TaFePt2 in I4/mmm, spins 120° spiral
functional: GGA-PBEsol
calculated energy gap: 0.00 eV

monoclinic ordered In2Al0.5Ga2.5As4Bi in C2, No. 5, [010]–[100] shear strain: +2.25%
functional: B3LYP
remark: doubtful: the k-mesh, or the interpolation on it, may be too coarse
calculated energy gap: 0.28 eV

2H-silver aluminate, ε_biax = -1.2% in the (11-20) plane
functional: r²SCAN
calculated energy gap: 2.02 eV
experimental value: unstrained AgAlO2 (Pna21): band gap = 2.83 eV

tetragonal Fe4NiPd3 in I4/mmm, No. 139, ε_biax = +1.6% in the (001) plane
functional: LDA (VWN)
calculated energy gap: 0.00 eV

orthorhombic ordered TlAgSe0.5S0.5 in Ima2, No. 46
functional: HSE06
calculated energy gap: 1.07 eV

BaCaPb in Pnma, -1% biaxial strain in the (100) plane
functional: HSE06
calculated energy gap: 0.66 eV

trigonal ordered GeZnSe0.5Te1.5 in P3m1, No. 156
functional: LAK
calculated energy gap: 0.24 eV

monoclinic Ba2InSn in Cm, No. 8, ε = -4.5% along [100], all other strain components zero
functional: HLE17
calculated energy gap: 0.00 eV

Gd2BiO2 in I4/mmm, +2% biaxial strain in the (001) plane
functional: HSE12s
calculated energy gap: 0.00 eV

orthorhombic Al4CuRh3 in Pmmm, No. 47
functional: MS2
calculated energy gap: 0.00 eV

BaCa2GaO4F in I4/mcm, -1% biaxial strain in the (001) plane
functional: HSE06
calculated energy gap: 6.02 eV

L12 TiPd3 in Pm-3m
functional: PBEsol+DMFT
calculated energy gap: 0.00 eV

orthorhombic C4Cu4Lu3Y in Cmmm, No. 65
functional: r²SCAN+D3(BJ)
calculated energy gap: 0.00 eV

cinnabar-type mercury telluride, -3.6% [0001] uniaxial strain
functional: WC
calculated energy gap: 0.69 eV
experimental value: unstrained HgTe (zincblende, F-43m): band gap = 0.0 eV (298 K, zero-gap, direct)

C3H3BrN2O3 in P21/m, +0.5% biaxial strain in the (100) plane
functional: HSE06+D3
calculated energy gap: 4.32 eV

Fe7Ni3 in C2/m, +2% uniaxial strain along [001], other dimensions held
functional: HISS
calculated energy gap: 0.00 eV

cubic Co3Fe in Pm-3m, No. 221, with the lattice vectors of TiCo3
functional: HSE06
calculated energy gap: 0.00 eV

HfGeO4 in Cmmm
functional: GW (G0W0@PBE)
calculated energy gap: 3.29 eV

tetragonal CaNiSn in P4/nmm, No. 129, ε = +2% along [001], all other strain components zero
functional: TPSS
calculated energy gap: 0.00 eV

C12H14N2O2Te4 in P21/c
functional: DSH+SOC
calculated energy gap: 1.95 eV

rhombohedral ErRbS2 in R-3m, No. 166, at 6 GPa
functional: LDA (VWN)
calculated energy gap: 0.00 eV

Cd6LaSc in P4/mmm, +1.6% biaxial strain in the (001) plane
functional: HSE06
calculated energy gap: 0.00 eV

trigonal Ga4NP3 in P3m1, No. 156, at 12 GPa
functional: sX-LDA
calculated energy gap: 0.00 eV

Ba3CaTe2Se2 in Cmmm
functional: HSE06
calculated energy gap: 2.43 eV